Calculated properties

Crystal; Symmetry; Method; Volume [Å³ per atom]; lab value
monoclinic ordered CuI0.5Cl1.5; Pm, monoclinic; r2SCAN+U+rVV10; 24; -
cubic Ce3InC; Pm-3m, cubic; DFT (r2SCAN); 26; volume 26.87 Å³/atom (diffraction)